Calculated properties

- ZrVI6 (P-31m, trigonal), at a pressure of 2 GPa: mBEEF (remark: not the ground state) net magnetic moment μ 0.4 μB/atom
- CrSe2 (P-3m1): DFT (PBEsol) net magnetic moment μ 0.7 μB/atom
- ordered ReS1.25Se0.75 (P3m1, trigonal), lattice fixed to that of W4S5Se3: r2SCAN+D3(BJ) (remark: doubtful: the cell isn't fully relaxed) net magnetic moment μ 0.3 μB/atom
- BaSr5Ni2O8 (C2, monoclinic): LDA+U net magnetic moment μ 0.2 μB/atom
- Ba2FeAgO6 (Fm-3m): PBEsol+SOC (remark: not the ground state) net magnetic moment μ 0.3 μB/atom
- ScMn5 (F-43m): PBEsol+SOC (remark: not the ground state) net magnetic moment μ 1.5 μB/atom
- Co5Li (P4/mmm, tetragonal): DFT (PBEsol) net magnetic moment μ 1.3 μB/atom
- TiMo3S5Se3 (P3m1, trigonal), lattice fixed to that of TiSn3S5Se3: rVV10 (remark: doubtful) net magnetic moment μ 0.3 μB/atom
- CsNaMoCl6 (P312, trigonal): HSE06 hybrid DFT net magnetic moment μ 0.2 μB/atom
- CoSnCl5F (P1, triclinic), at a pressure of 1 GPa: HSE06 hybrid DFT net magnetic moment μ 0.4 μB/atom
- cubic BaFeO3, at a pressure of 1.5 GPa: OFR2 net magnetic moment μ 0.7 μB/atom; vs measured: BaFeO3 (cubic perovskite, Pm-3m) at ambient pressure: saturation moment per atom 0.7 μB (powder, in a saturating field, magnetisation)
- HfCoNiSi2 (I-4m2): HSE12 net magnetic moment μ 0.3 μB/atom
- Mg3Sc4Ir (P4/mmm): HSE06 hybrid DFT (remark: doubtful) net magnetic moment μ 0.0 μB/atom
- TaCo (Pm-3m, cubic): HSEsol (remark: not the ground state) net magnetic moment μ 1.0 μB/atom
- Sc2IrCo (Fm-3m, cubic): PBEsol+SOC net magnetic moment μ 0.1 μB/atom
- L12 Mn3Ge (Pm-3m), +2.4% uniaxial strain along [001], other dimensions held: HSE06 hybrid DFT net magnetic moment μ 3.2 μB/atom; vs measured: unstrained Mn3Ge (D0_22, I4/mmm): saturation moment per atom 0.23 μB (298 K, composition Mn3.4Ge)